Computed values

At the MACE-MPA-0+D3(BJ) (machine-learned potential) level, ordered Ge₀.₅Si₀.₅O₂ (space group I4₁md) shows a volume of 8.7 Å³/atom.

Experiment gives RbLiS (P4/nmm) a volume of 23.67 Å³/atom (diffraction). According to PET-MAD-S 1.6 (machine-learned potential), RbLiS (space group P4/nmm) has a volume of 23.5 Å³/atom.

In the lab, VOCl (Pmmn) shows an ordered moment of 1.48 μB (orthorhombic, for V, 4 K). According to RPBE, VOCl (space group Pmmn) has a density of states within about 0.2 eV of the Fermi level of 0.768 states/eV per atom, a spin polarisation near the Fermi level of 100 % and a largest spin moment on one atom of 1.510 μB.

According to HSE06+D4, the (100) surface of Mg3Zn2O5 (space group C2/m) (12.9 Å film) has a calculated smallest direct gap of 0.782 eV.

According to DFT (LDA), a neutral tungsten vacancy (site 2 of 2) in MoW₂NbS₈ (space group Pmm2) (24-atom supercell, referenced to the pure elements) (remark: doubtful: it includes the strain energy of another functional's geometry) has a defect formation energy of 6.69 eV.

According to DFT (r2SCAN), a (110) surface slab of CdO (thickness of about 9 Å, with substitution of the outermost Cd by Ni) (remark: doubtful) has an electron affinity of 5.07 eV.

At the DFT (LDA) level, the (11-20) surface of YInTeSe (space group R3m) (8.4 Å film) shows an electron affinity of 3.42 eV.

According to PET-OMat-S (machine-learned potential), a (112̄0)-oriented FeNi surface (space group R3̄m) (3.7-Å-thick slab) has a surface energy of 2.30 J/m2.

According to revPBE+D3(BJ), an oxygen substitutional on arsenic (6-fold site) in As₂Te₃ (space group C2/m) (x_O = 25%) has a calculated gap between filled and empty levels of 0.000 eV.

According to DFT (PBE), NiCu2Al (space group P3m1) has an energy of formation of -0.12 eV/atom.

At the DFT (PBEsol) level, a (100)-oriented CoLiPO₄ surface (space group I4̄) (11.9-Å-thick slab) (remark: doubtful) shows a surface energy of 0.66 J/m2.

At the PW91 level, a (100)-oriented ZrCo₂Si₂ surface (space group I4/mmm) (3.7-Å-thick slab) shows a density of states within about 0.2 eV of the Fermi level of 0.886 states/eV per atom.

When bulk KCl (Fm-3m) is measured, the band gap is 8.7 eV. According to hybrid DFT (HSE06), a (110)-oriented rock-salt KCl surface (space group Fm3̄m) (20.3-Å-thick slab) has a calculated smallest direct gap of 5.564 eV.

According to DFT (PBEsol), a (112̄0)-oriented SnGe₂SeTe₂ surface (space group P3m1) (4.2-Å-thick slab) (remark: doubtful: it includes the strain energy of another functional's geometry) has a surface energy of 0.29 J/m2.

At the DFT (PBE) level, a (001)-oriented FeB-type TiB surface (9.1-Å-thick slab) (remark: doubtful: it includes the strain energy of another functional's geometry) shows a surface energy of 3.10 J/m2.

According to DFT (PBE), a two-dimensional structure of ReWSe₄ (space group P1̄) (2 layers thick) (remark: doubtful: the cells may differ in a second way, such as a distortion that only some of them made, so their differences needn't come from the stated change) has a work function of 4.70 eV.